Within PBEsol, a nanosheet of NbW$_{2}$S$_{3}$Se$_{3}$ (remark: doubtful) is found to have a WF of 5.8 eV.

When unstrained CrPO4 (Imma) is measured, the volume is 11.74 Å³/atom (diffraction). Within MACE-MPA-0 (machine-learned potential), beta-CrPO4 in Cmcm (+1.5% biaxial strain in the (001) plane) (remark: not the ground state) is found to have an average volume per atom of 11 Å³/atom.

Within PBEsol, BaPbTi2O6 in Pmm2 is found to have a calculated minimum direct band gap of 2.112 eV.

YScN$_{2}$ in No. 12 (-0.8% axial strain in the [100] direction) was studied in PBEsol, where its a equals 10.86 angstrom, its b equals 3.310 angstrom, its c-axis length equals 5.748 angstrom, its theoretical density equals 5.282 g/cm3, its mean nearest-neighbour distance equals 2.283 angstrom and its shortest Y nearest-neighbour distance equals 2.317 angstrom.

CuMnSb in I-4m2 was studied in PBEsol, where its a equals 4.243 angstrom, its c-axis length equals 5.939 angstrom, its theoretical density equals 7.462 g/cm3, its mean nearest-neighbour distance equals 2.589 angstrom, its shortest Cu nearest-neighbour distance equals 2.589 angstrom and its longest center-to-vertex distance in the Cu coordination polyhedron equals 2.589 angstrom.

Within PBEsol, Pb2LaNbO6 in Pmm2 (-3% uniaxial strain along [001]) (remark: doubtful) is found to have a harmonic mean of the directional hole effective masses of 0.897 m₀.

W$_{3}$Ag in No. 10 ((010)-plane biaxial strain: +2%) was studied in r2SCAN, where its N(E) within ~0.2 eV of E$_{F}$ equals 0.661 states/eV per atom.

KLaTi2O6 in Fm-3m was studied in PBE, where its softest optical mode frequency at q = 0 (negative if unstable) equals -157.8 cm-1, its average high-frequency dielectric constant equals 6.728, its direction-averaged n(0) equals 2.594 and its Δn (n$_{e}$ − n$_{o}$) equals 0.000.

Within PBEsol, ScInGaN3 in P3m1 is found to have an average electron effective mass of 0.14 m₀.

HfSnO$_{4}$ in No. 11 (ordered P21/m structure with 40% unlike-atom pairs) was studied in LAK, where its calculated E$_{g}$ equals 3.8 eV.

ordered In$_{0.25}$Ga$_{0.75}$S in No. 156 was studied in HSE06@PBE, where its calculated E$_{g}$ equals 2.1 eV.

Within PBE, alpha-titanium aluminum carbide 312 is found to have a N(E) within ~0.4 eV of E$_{F}$ of 0.327 states/eV per atom.

Within MACE-MPA-0 (machine-learned potential), RuFe in No. 8 is found to have a bulk modulus K of 181 GPa.

Within PBE, gold(III) selenide (Au$_{2}$Se$_{3}$) in No. 43 (remark: without LO-TO splitting) is found to have a highest-frequency Γ mode without LO–TO splitting of 215 cm-1.

Within PBEsol, TiAl$_{2}$ in No. 225 is found to have a N(E) within ~0.2 eV of E$_{F}$ of 0.650 states/eV per atom and an avg. Fermi velocity v$_{F}$ of 4.344 10⁵ m/s.

Within PBE, MnPtNi$_{2}$ in No. 47 (+1% axial strain in the [001] direction) is found to have an a of 2.696 angstrom, a b of 3.611 angstrom, a c-axis length of 5.304 angstrom, a theoretical density of 11.82 g/cm3, a mean nearest-neighbour distance of 2.607 angstrom and a shortest Mn nearest-neighbour distance of 2.601 angstrom.